Computed values

## LaPdAuZn (R3m), on the lattice of LaPdCuZn
r2SCAN results
frequency of the lowest Γ-point optical mode (negative values denote imaginary frequencies): 87.49 1/cm

## LuZrTi2P2 (I4mm), +1.5% biaxial strain in the (001) plane
MACE-MPA-0 (machine-learned potential) results
remark: without LO-TO splitting
highest Γ-point phonon frequency: 319 1/cm

## rhombohedral TeSeO₆ (R-3, #148), under uniaxial strain of -1.2% in the [0001] direction
r2SCAN results
remark: without LO-TO splitting
highest Γ-point phonon frequency: 803 1/cm

## tetragonal hafnium titanium niobium nitride (HfTiNbN₃) (I4mm, #107)
r2SCAN results
frequency of the lowest Γ-point optical mode (negative values denote imaginary frequencies): 128.5 1/cm

## cubic MgYScAl intermetallic (F-43m, #216)
SevenNet-0 (machine-learned potential) results
isotropic aggregate VP: 5.229 km/s
vt (polycrystal): 2.583 km/s
elastic Debye temperature θD: 303.7 K

## Al4CS4 (Cmc21)
DD-RSH-CAM results
calculated band gap: 4.1 eV

## SrN2 (I4/mmm)
PBEsol results
remark: without LO-TO splitting
highest Γ-point phonon frequency: 1567 1/cm

## orthorhombic Ta₄Nb₄MnFe intermetallic (Cmmm, #65), under uniaxial strain of +1.6% in the [010] direction
MACE-MPA-0 (machine-learned potential) results
average volume per atom: 17 Å³ per atom

## rhombohedral BeZn₃S₃Se (R3m, #160)
AM05 results
formation energy: -0.7 eV atom⁻¹

## rhombohedral rhenium gallium carbide (Re₂GaC) (R3m, #160)
optPBE-vdW results
mean density of states in a window of roughly ±0.2 eV centred on EF: 0.821 states/eV per atom
Fermi-surface average of vF: 3.398 10⁵ m/s

## MgNiIn (I4mm)
HSE06 results
remark: doubtful: it includes the strain energy of another functional's geometry
formation energy: -0.2 eV atom⁻¹

## MgTa2O6 (C2/m)
DD-r²SCANH results
calculated direct band gap: 7.288 eV
experimental value: MgTa2O6 (P42/mnm): band gap = 4.28 eV (absorption edge in optical transmission)